Simulation summary

r2SCAN gives NiB (Cmcm) a lattice constant a of 2.918 Å, a lattice constant b of 7.311 Å, a lattice constant c of 2.963 Å, a density of 7.305 g/cm³, a mean distance to the nearest neighbour of 1.935 Å and a mean distance from Ni to its 7 nearest neighbours of 2.143 Å. In experiments on it, a = 2.925, b = 7.396, c = 2.966 Å (diffraction, on the paper's own axes) and the density is 7.17 g/cm³ (orthorhombic, theoretical density from lattice).
LDA predicts that a neutral Al vacancy in Zr3PdNiCuAl3 (P-6) (27-atom cell, μi = μi(pure element)) (remark: doubtful: it includes the strain energy of another functional's geometry) has a defect formation energy of 3.32 eV.
r2SCAN+D3(BJ)-ATM gives a substitutional Se impurity at the Br site in a sheet of scandium bromide (with 4.17% selenium) an electron affinity of 5.97 eV.
LDA gives a substitutional Si impurity at the C site in MgHf2C (R-3m) (sublattice concentration 1/13) (remark: doubtful: it includes the strain energy of another functional's geometry) a substitution energy of 2.71 eV.
MACE-MPA-0 (machine-learned potential) gives the neutral Te self-interstitial in Nb3WSeTe7 (Cm) (36-atom cell, μi = μi(pure element)) (remark: doubtful: it includes the strain energy of another functional's geometry) a defect formation energy of 1.84 eV.
r2SCAN-L predicts that neutral antisite Mg on the Ru sublattice in MgRuAs (Pnma) (cell size N_atoms = 24) has a density of states within about 0.4 eV of the Fermi level of 0.422 states/eV per atom.
SevenNet-0 (machine-learned potential) gives a substitutional La impurity at the Y site (next to 2 As and 4 Se) in Y4AsSe3 (I4/mmm) (sublattice concentration 1/16) a substitution energy of -0.18 eV.
BEEF-vdW gives the La2AgCu (100) surface (Pmn21) (film thickness 9.4 Å) a calculated band gap of 0.00 eV.
r2SCAN predicts that a substitutional Zn impurity at the Ta site in wolframite-type gallium tantalate (sublattice concentration 1/4) has a lattice constant a of 4.536 Å, a lattice constant b of 5.620 Å, a lattice constant c of 5.011 Å, a mean distance from the doped site to its 6 nearest neighbours of 2.043 Å and a change in volume per atom of 0.401 %.
SevenNet-0 (machine-learned potential) predicts that Ni2Au3CuSn6 (P-31m) has a shear modulus (Hill average) of 20.09 GPa, a Young's modulus (Hill average) of 56.03 GPa, an elastic constant C11 of 110.7 GPa, an elastic constant C12 of 78.39 GPa, an elastic constant C13 of 74.05 GPa and an elastic constant C33 of 124.6 GPa.
r2SCAN gives the UMoC2 (001) surface (Pnma) (film thickness 11.0 Å) a work function of 4.80 eV.
HSE06 gives Ti3Ir2NiAl3 (P-62m) a density of states within about 0.4 eV of the Fermi level of 0.155 states/eV per atom.